r2SCAN run on LaHfFe10 [Pmmm] finished: mean atomic volume = 14.7 A^3/atom
r²SCAN+rVV10 run on TlCrGeTe3 [P21/m] finished: mean atomic volume = 29.4 A^3/atom
r2SCAN run on Tl2Cr2O7 [P-1, triclinic] finished: mean atomic volume = 16.8 A^3/atom [measured: volume 16.72 Å³/atom (diffraction)]
r2SCAN run on LuZnPO [R-3m] finished: mean atomic volume = 15.7 A^3/atom
r2SCAN run on V2Ga5 [P4/mbm, tetragonal] finished: mean atomic volume = 15.4 A^3/atom [measured: volume 15.47 Å³/atom (diffraction)]
r2SCAN run on Ba3YBi2O9 [P-3m1, trigonal] finished: mean atomic volume = 16.2 A^3/atom
r²SCAN+rVV10 run on Rb2LiBS3 [C2] finished: mean atomic volume = 24.9 A^3/atom
r²SCAN+rVV10 run on BaAuCmSe3 [Cmcm, orthorhombic] finished: mean atomic volume = 27.0 A^3/atom
r2SCAN run on Sc2Pd [Pnma, orthorhombic] finished: mean atomic volume = 20.5 A^3/atom
r²SCAN+U run on FeIn2O4 [I41/amd, tetragonal] finished: mean atomic volume = 13.0 A^3/atom
r²SCAN+rVV10 run on LaBrCl2 [P21/m, monoclinic] finished: mean atomic volume = 27.7 A^3/atom
r²SCAN+rVV10 run on Sn3Br5Cl [Cmmm, orthorhombic] finished: mean atomic volume = 35.0 A^3/atom